Computed values

| Formula | Symmetry | Case | experimental value | Method | Remark | Theoretical energy band gap [eV] |
|---|---|---|---|---|---|---|
| MnFe4 | R-3m | (0001) surface, 8.0 Å film | - | HSE06 | - | 0.0 |
| tetragonal VRuNiGa | I-4m2 | - | - | HSE06 | - | 0.0 |
| tetragonal perovskite PbTiO3 | - | - | - | GLLB-SC | - | 3.2 |
| TeAsCl | P3m1 | sheet, 2 layers | - | HISS | - | 0.8 |
| tetragonal ScCoNiGe2 | I-4m2 | (100)-oriented surface, 3.8 Å thick film | - | HSE06 | - | 0.0 |
| monoclinic Pb6Se5Te | C2/m | - | - | HSE06 | - | 0.9 |
| PbBi2Se4 | C2/m | - | PbBi2Se4 (R-3m): band gap = 0.32 eV | HSE06 | - | 1.0 |
| UAsS | I4/mmm | - | UAsS (P4/nmm): band gap = 0 eV (a metal, no gap) | PBEsol+SOC | doubtful | 0.0 |
| tetragonal LaScZn2 | P4/mmm | (110)-oriented surface, 9.7 Å thick film | - | HSE06 | - | 0.0 |
| monoclinic ordered Sc0.5Ga0.5N | C2/m | - | - | r²SCAN+rVV10 | - | 1.6 |
| orthorhombic K2MgH3F | Immm | (100)-oriented surface, 9.9 Å thick film | - | HISS | - | 4.4 |
| Mg6SSe5 | C2/m | (010) surface, 11.5 Å film | - | HSE06 | - | 2.1 |
| Pb4SnSeTe4 | R-3m | - | - | SOGGA | - | 0.4 |
| rhombohedral Cr2Rh2C | R-3m | (10-11)-oriented surface, 7.0 Å thick film | - | PBEsol | - | 0.0 |
| rhombohedral PrAlH6 | R-3m | (11-20)-oriented surface, 15.7 Å thick film | - | PBEsol | - | 0.0 |
| Ti3Pt5 | P4/mmm | (110) surface, 4.7 Å film | - | PBEsol | - | 0.0 |